Computed values

1. BaSrLa₂F₁₀ (space group #5): HSE06 volume 16.0 Å³/atom
2. ScZnGaGe (space group #47): r2SCAN volume 16.8 Å³/atom
3. LuSeF (space group P4/nmm): r2SCAN+D3(BJ) volume 16.6 Å³/atom
4. HfSnO₄ (space group #65): r2SCAN volume 12.3 Å³/atom
5. La₃N₂S (space group #164): HSE12s volume 20.5 Å³/atom
6. AuSnSb (space group #156), at a pressure of 1.5 GPa: LDA volume 23.2 Å³/atom
7. La5Ag (space group P4/mmm): MS-B86bl volume 33.3 Å³/atom
8. Cs2MgI2Cl2 (space group I4/mmm), -0.75% uniaxial strain along [100]: PBEsol volume 35.7 Å³/atom
9. NbZr2Zn3 (space group P4/mmm): r2SCAN volume 17.5 Å³/atom
10. LaLuCu2O2Se2 (space group P4mm): r2SCAN volume 17.0 Å³/atom
11. In₃AlAs₂Sb₂ (space group #25): GAM volume 32.7 Å³/atom
12. PdGa (space group Pm-3m): MS-PBEl volume 14.6 Å³/atom [expt.: PdGa (P213): volume 14.68 Å³/atom (295 K, diffraction)]
13. MoV₂ (space group #141): HISS volume 13.8 Å³/atom
14. AsSeI (space group #11): HSE06+D3(BJ) volume 28.3 Å³/atom [expt.: AsSeI (P21/c): volume 30.09 Å³/atom (diffraction)]
15. W2RuNi (space group Pmm2), +1% uniaxial strain along [001]: HSE06 volume 13.9 Å³/atom
16. Ga₃NAs₂ (space group #156), +2.4% isotropic strain within the (10-10) plane: MACE-MPA-0 (machine-learned potential) volume 20.0 Å³/atom
17. TlGeSbBr₆ (space group #149): vdW-DF2 (remark: doubtful: it relaxed to a cell whose proportions differ from the given one's by over 8%) volume 37.3 Å³/atom
18. OsO4 (space group I-42m): HSE06+D3 volume 17.7 Å³/atom [expt.: OsO4 (C2): volume 16.43 Å³/atom (diffraction)]
19. Rh3Co (space group Pm-3m): optB86b-vdW volume 13.1 Å³/atom
20. MgInBr₃ (space group #221): GAM volume 31.9 Å³/atom [expt.: MgInBr3 (Pnma): volume 28.69 Å³/atom (diffraction)]
21. IrCu (space group #129): r2SCAN volume 13.0 Å³/atom
22. BaSrCa₄La₂Ni₂ (space group #139): r2SCAN+SOC volume 36.7 Å³/atom
23. K₂BaMo₂O₈ (space group #166), ε_[1-100] = -2%, uniaxial: PBEsol volume 16.8 Å³/atom
24. TaMo₂N (space group #65): MS1 volume 13.8 Å³/atom